First-principles data

Task: estimate the r²SCAN+U result for SFMO [C2/m, No. 12].
Answer: density 5.61 g/cm³
In experiments on Sr2FeMoO6 (double perovskite, P4/mmm), the density is 5714 kg/m³.

Q: What does PBE give for SrMnSi [P4/nmm]?
A: The density is 3.90 g/cm³, the energy above competing phases is 71 meV/atom, the cohesive energy is 3.65 eV/atom and the states at Fermi level is 0.50 per eV per atom.

Q: What does r2SCAN give for Mn3PtGe [P213, No. 198]?
A: The volume is 15.3 Å³ per atom.

Q: What does PBE give for HfGa4 [P4/mmm, No. 123]?
A: The volume is 18.0 Å³ per atom.

Task: estimate the r²SCAN+U+rVV10 result for CuTiCl6 [P2, No. 3].
Answer: magnetic moment 0.00 μB per atom

Q: What does r²SCAN+U+rVV10 give for CrVTeBr3 [C2/m, No. 12]?
A: The density is 4.94 g/cm³, the energy above competing phases is 104 meV/atom and the states at Fermi level is 0.07 per eV per atom.

Q: What does r2SCAN give for Nb3Ni20B6 [Fm-3m, No. 225]?
A: The magnetic moment is 0.00 μB per atom.

Task: estimate the r2SCAN result for LaTiAsH [P4/nmm, No. 129].
Answer: formation energy -1.10 eV per atom

Task: estimate the an independent-particle absorption spectrum (r²SCAN+rVV10, shifted to HSE06's gap) result for ordered Ba0.5Sr0.5PSe3 [P21, No. 4] (gap: HSE06, wavelength: 589, thickness: 500).
Answer: Abbe number 12.0

Q: What does PBEsol give for NdSn4Sb4 [R-3m, No. 166] (remark: 4f moments left out)?
A: The magnetic moment is 0.00 μB per atom.

Task: estimate the HSE06+D3 result for GeS2Br6F6 [P-3].
Answer: formation energy -1.01 eV per atom

Task: estimate the HSE06 result for alpha-quartz-type aluminum phosphate.
Answer: theoretical least direct gap 7.82 eV

Q: What does PBE give for zircon-type yttrium chromate(V)?
A: The largest atomic moment is 0.74 μB, the magnetisation is 0.14 T, the size of the spin polarisation at Fermi level is 100 % and the lead of parallel spins over the best other order is 13 meV per magnetic atom.

Task: estimate the r2SCAN result for Rb4OsO4 [C2/m, No. 12].
Answer: magnetic moment 0.00 μB per atom

Task: estimate the PBE result for Pt2Al [C2/m, No. 12].
Answer: formation energy -0.80 eV per atom
In experiments on Pt2Al (Pmma), the formation enthalpy is -264 kJ/mol, or -0.9121 eV/atom (quoted from the de Boer 1988 and Pretorius 1991 compilations).

Task: estimate the r2SCAN result for Hf3CoB3 [Cmcm, No. 63].
Answer: volume 12.3 Å³ per atom